AgTlSiSe4 (I-4)
functional: r²SCAN+SOC
E_form: -0.37 eV atom⁻¹

CaS₂O₆ (R3)
functional: HSE06+D3(BJ)
E_form: -1.85 eV atom⁻¹

AgCuSc2S4 (I-42m)
functional: SevenNet-l3i5 (machine-learned potential)
E_form: -1.10 eV atom⁻¹

BaAuGe2 (R-3m)
functional: PET-OMat-S (machine-learned potential)
E_form: -0.47 eV atom⁻¹

ordered Nb₂In₀.₅Ga₀.₅C (P6̄m2)
functional: r2SCAN
E_form: -0.59 eV atom⁻¹

SnP (tin phosphide) (C2/m)
functional: r²SCAN+rVV10
E_form: 0.01 eV atom⁻¹

intermetallic Nb₅Pd (Cmmm)
functional: HSE06
E_form: -0.13 eV atom⁻¹

AgInS₂O₈ (C2/m)
functional: r2SCAN
E_form: -1.42 eV atom⁻¹

BaZnCuSi (barium zinc copper silicide) (R3m)
functional: PET-MAD-S 1.6 (machine-learned potential)
E_form: -0.29 eV atom⁻¹

LaCu₂GeSi (I4mm)
functional: HSE06
remark: doubtful: it includes the strain energy of another functional's geometry
E_form: -0.63 eV atom⁻¹

intermetallic PtCu₃ (C2/m)
functional: MACE-MPA-0 (machine-learned potential)
E_form: -0.11 eV atom⁻¹
measured: PtCu3 (Pm-3m): formation enthalpy = -43.2 kJ/mol

ordered In₀.₂Ga₀.₈P (R3m)
functional: PET-OMat-S (machine-learned potential)
E_form: -0.36 eV atom⁻¹

intermetallic FeRhCo₄ (Amm2)
functional: LDA
remark: doubtful: it includes the strain energy of another functional's geometry
E_form: 0.07 eV atom⁻¹

AuIrTe₂ (gold iridium telluride) (R3̄m)
functional: LDA
E_form: 0.21 eV atom⁻¹

ScVB4 (P6/mmm)
functional: PBEsol
E_form: -0.90 eV atom⁻¹

MgMoO₄ (magnesium molybdenum oxide) (P2₁/c)
functional: HSE06
E_form: -2.31 eV atom⁻¹
measured: MgMoO4 (C2/m): formation enthalpy = -341.2 kcal/mol, or -2.466 eV/atom (298 K, EMF)